Computed values

We ran GLLB-SC on CaO<sub>6</sub>PbSn<sub>2</sub> in P4/mmm and found that its computed energy gap is 3.39 eV.
When Ba<sub>2</sub>InSbSe<sub>5</sub> in Cmc2<sub>1</sub> (+0.75% [001] uniaxial strain) is calculated with PBE0@PBE, the computed energy gap is 2.04 eV. As measured, unstrained Ba2InSbSe5 (Cmc21) has an optical gap of 1.92 eV (at an unstated temperature).
We ran r²SCAN on As<sub>2</sub>Zn<sub>3</sub> in Ia-3 (+2% (001) biaxial strain) and found that its computed energy gap is 0.00 eV. Experimentally, unstrained As2Zn3 (tetragonal) has a band gap of 0.93 eV (300 K).
When Ba2PbSn3O9 in P4/mmm (+3% uniaxial strain along [100]) is calculated with HSE06@PBE, the computed energy gap is 2.46 eV.
We ran PBEsol on BrC<sub>2</sub>Y<sub>3</sub> in P-3m1 (+0.75% (0001) biaxial strain) and found that its computed energy gap is 0.17 eV.
We ran HSE06@PBE on HgZnGa4S8 in C2 (at 6 GPa) and found that its computed energy gap is 2.87 eV.
We ran GW (G0W0 from PBE) on h-ScN in P63/mmc and found that its computed energy gap is 1.44 eV. In the lab, ScN (rock salt, Fm-3m) shows a band gap of 1.2 eV (ARPES).
We ran HSE06@PBE on Li<sub>2</sub>NbO<sub>6</sub>Ta in R3 (+0.75% (11-20) biaxial strain) and found that its computed energy gap is 5.40 eV.
When Al<sub>5</sub>InP<sub>6</sub> in P3m1 (in the InAl<sub>5</sub>As<sub>6</sub> lattice) is calculated with RPBE, the computed energy gap is 1.27 eV.
We ran PBE+D3(BJ) on S<sub>4</sub>SnTi in P-3m1 (+0.8% (0001) biaxial strain) and found that its computed energy gap is 0.25 eV.
We ran PBEsol on gamma-SnF2 in P41212 (+1.5% uniaxial strain along [001]) and found that its computed energy gap is 3.12 eV.
When Ca<sub>7</sub>La in P-6m2 (-3% (0001) biaxial strain) is calculated with TPSS, the computed energy gap is 0.00 eV.
We ran SCAN on SnO in Fm-3m and found that its computed energy gap is 0.00 eV. Measurements on SnO (P4/nmm) find a band gap of 0.7 eV (indirect, approximate).
When CaZn2P2 in P-3m1 is calculated with PBEsol, the computed energy gap is 0.72 eV.
We ran PBEsol on O<sub>4</sub>SiSn in P2<sub>1</sub>/c (under 7.5 GPa pressure) and found that its computed energy gap is 2.42 eV.
When B2NP in P-3m1 (at 2 GPa) is calculated with rVV10, the computed energy gap is 0.00 eV.
When O<sub>6</sub>Pb<sub>2</sub>TiZr in Pmm2 is calculated with LDA, the computed energy gap is 2.19 eV.
When BaSrZr2O6 in P4/mmm is calculated with HSEsol, the computed energy gap is 4.73 eV.
When Cd<sub>2</sub>S<sub>3</sub>Te<sub>3</sub>Zn<sub>4</sub> in Cm (+3% (001) biaxial strain) is calculated with r²SCAN+D3(BJ)-ATM, the computed energy gap is 1.07 eV.
We ran PBEsol on Ni<sub>6</sub>Si<sub>6</sub>Zr in P6/mmm (+0.75% [0001] uniaxial strain) and found that its computed energy gap is 0.00 eV.
We ran HSE06+D3(BJ)+SOC on MoSi2-type Al<sub>2</sub>Os (+1.6% (001) biaxial strain) (remark: doubtful: the step to a band edge, which was taken from another method's bands, may not hold here) and found that its computed energy gap is 0.98 eV.
When LaLuO3 in P3m1 (+0.75% uniaxial strain along [11-20]) is calculated with GW (G0W0 from PBE) (remark: doubtful: the k-points may have missed a band edge, or a crossing of bands), the computed energy gap is 4.67 eV. When unstrained LaLuO3 (perovskite, Pnma) is measured, the optical gap is 5.6 eV.
We ran HSE06 on B20 OsSi and found that its computed energy gap is 1.14 eV. As measured, it has a band gap of 0.34 eV (direct).
When Al6N5P in P3m1 (+2% biaxial strain in the (0001) plane) is calculated with r²SCAN, the computed energy gap is 0.00 eV.
When Ge<sub>3</sub>Sn in P3m1 (under +4.5% shear between [1-100] and [0001]) is calculated with PBEsol+SOC, the computed energy gap is 0.00 eV.
When HfO<sub>2</sub> in P4<sub>2</sub>/nmc (under 8 GPa pressure) is calculated with GW (G0W0 from PBE), the computed energy gap is 6.28 eV. When HfO2 (monoclinic, P21/c) at ambient pressure is measured, the band gap is 5.8 eV.
When GaInO<sub>2</sub> in R3m is calculated with PBE+D3, the computed energy gap is 0.20 eV.
We ran PBE on AuCrTe<sub>2</sub> in P-3m1 (-2% (11-20) biaxial strain) and found that its computed energy gap is 0.00 eV.
When AlInN<sub>2</sub> in P3m1 (+0.5% (0001) biaxial strain) is calculated with HSE06@PBE, the computed energy gap is 2.06 eV. Experiment gives Al0.5In0.5N (alloy, wurtzite, P63mc) an optical gap of 2.56 eV (film, sputtered on sapphire, degenerate n-type 10^20-10^21 cm-3, Burstein-Moss shifted).
When NNaO<sub>3</sub> in R32 (under +2.25% shear between [1-100] and [0001]) is calculated with HSE06, the computed energy gap is 4.86 eV.
We ran r²SCAN on Be<sub>2</sub>C<sub>2</sub>TaV in P-6m2 (-0.75% (10-10) biaxial strain) and found that its computed energy gap is 0.00 eV.
We ran LDA on NiAs-type CoS in P63/mmc and found that its computed energy gap is 0.00 eV.